1. orthorhombic Co3La2 (Cmce): DFT (PBEsol) density of states within about 0.2 eV of the Fermi energy 0.902 states/eV per atom, spin polarisation of the electronic states near the Fermi level -28.31 %, maximum atom-resolved spin moment 0.780 Bohr magnetons; vs lab value: ordered moment 0.35 μB (powder, for Co, neutron diffraction)